formula, symmetry, case, experiment, functional, result
ilmenite-type MgGeO3, R-3, -, "MgGeO3 (Pbca): optical gap 5.68 eV (polycrystal, 295 K, diffuse reflectance)", WC, calculated maximum gap around the Fermi energy 3.999 eV; calculated gap between the highest occupied and lowest unoccupied levels 3.999 eV
Pt7Pd2, P-31m, -, -, MS-PBEl, calculated energy gap 0.00 eV
TiNb4C4, I4/m, "B substituting for C, 1 in 16", -, DFT (PBEsol), electronic density of states near the Fermi level (within about 0.4 eV) 0.420 states/eV per atom
Ta5Cr, Cmmm, "neutral Cr vacancy, 24-atom cell", -, DFT (PBEsol), electronic density of states near the Fermi level (within about 0.4 eV) 1.163 states/eV per atom